We ran PBE on Al_{Si} in stishovite (SiO2) (sublattice concentration 1/8) and found that its substitution energy is 0.79 eV. When a free-standing 2D crystal of TaHf2S2Se4 [Cm] (1 ML) is calculated with LDA, the average DOS within approximately ±0.2 eV of the Fermi level is 0.319 states/eV per atom. When the (0001) surface of dhcp Au (7.2-Å-thick slab) is calculated with PBEsol+SOC, the calculated band gap is 0.00 eV. In the lab, bulk Au (phase not stated) shows a band gap of 0 eV (a metal, no gap). We ran BLYP on AlGaIn2P4 [Cm] (remark: doubtful: it includes the strain energy of another functional's geometry) and found that its ΔEf is -0.44 eV atom⁻¹. We ran PBEsol on V_{As}^0 in GaAlPAs [Pmm2] (calculated in a cell of 32 atoms) (remark: doubtful: the moment doesn't fit the electron count, so bands are partly filled on this k-mesh) and found that its total spin magnetic moment of the cell is 0.703 μB and its maximum local spin moment is 0.050 μB. We ran PBE on the (001) surface of galena (PbS) [Fm-3m] (8.9-Å-thick slab) and found that its E_vac − E_VBM is 4.36 eV. In experiments on PbS (Fm-3m), the ionisation energy is 5 eV (photoemission threshold). We ran PBE on the (100) surface of CuNiCo [C2/m] (6.1-Å-thick slab) and found that its E_vac − EF is 5.15 eV. We ran PBE+D3 on a free-standing 2D crystal of ordered GaTe0.5Se0.5 [P3m1] (number of layers: 3) and found that its calculated min. direct gap is 0.809 eV. Measurements on GaTe0.5Se0.5 (alloy, monoclinic, C2/m) find a band gap of 1.8 eV (nanostructure, photoluminescence). When Al_{Si} (site 5 of 5) in PbGeSi14 [P-42m] (sublattice concentration 1/28) is calculated with PBEsol (remark: doubtful: it includes the strain energy of another functional's geometry), the substitution energy is 0.41 eV. When FeCuOSe [P3m1] is calculated with PBEsol (remark: not the ground state), the average DOS within approximately ±0.4 eV of the Fermi level is 0.684 states/eV per atom, the spin polarisation of the electronic states near the Fermi level is -49.81 % and the maximum local spin moment is 3.607 μB. When the (001) surface of NaCl-type LaS (8.7-Å-thick slab) is calculated with PBEsol, the average DOS within approximately ±0.2 eV of the Fermi level is 0.377 states/eV per atom. We ran PBE on the (110) surface of ZnRu2Si [P4/mmm] (6.2-Å-thick slab) and found that its calculated band gap is 0.00 eV. When ScLa3Ge4Si4 [C222] is calculated with PBE, the volume is 22.0 Å³/atom. When Zn_{Al} (site 1 of 5) in Al5InN6 [P3m1] (sublattice concentration 1/20) is calculated with PBEsol, the lattice parameter a is 3.175 angstrom, the c-axis length is 15.54 angstrom, the mean dopant-site bond length (CN = 4) is 1.998 angstrom and the volumetric strain based on volume per atom is 0.559 %. When the (100) surface of TiNbCu2 [P2/m] (9.6 Å film) is calculated with r2SCAN, the average DOS within approximately ±0.2 eV of the Fermi level is 1.000 states/eV per atom. When Au2SiP2 [Cmcm] is calculated with PBEsol, the average DOS within approximately ±0.4 eV of the Fermi level is 0.319 states/eV per atom. When a sheet of MnBi2Se2Te2 [R3m] (1 layer) is calculated with MACE-MPA-0+D3(BJ) (machine-learned potential), the ΔEf is -0.28 eV atom⁻¹. We ran r2SCAN+D3(BJ) on a free-standing 2D crystal of ordered In0.5Ga0.5S [P-3m1] (1 ML) and found that its effective mass of electrons is 0.23 m_0. We ran PBEsol on Cd8ZnMgSe10 [Pm] and found that its reciprocal of the direction-averaged inverse hole effective mass is 0.168 m_0. We ran PBE on a free-standing 2D crystal of PtSnS2Se2 [C2/m] (number of layers: 2) and found that its electron affinity χ is 4.80 eV. We ran HSE06 on In2AlAs2Sb [P3m1] and found that its calculated band gap is 0.69 eV. We ran PBEsol on As_{O} (site 6 of 6) in ordered W0.75Mo0.25O3 [P4] (sublattice concentration 1/24) and found that its lattice parameter a is 5.308 angstrom, its c-axis length is 8.231 angstrom, its mean nearest-neighbor distance dNN of the dopant site is 2.463 angstrom and its volumetric strain based on volume per atom is 7.166 %. When AlGa3SrBa [P3m1] is calculated with PBEsol, the lattice parameter a is 4.386 angstrom and the c-axis length is 9.794 angstrom. When a neutral N vacancy (site 1 of 8) in ScGa4Al3N8 [Pm] (32-atom cell) is calculated with r2SCAN, the avg. 1NN radial relaxation around the defect (+ outward, − inward) is -0.108 angstrom and the largest atomic shift in the host crystal is 0.133 angstrom.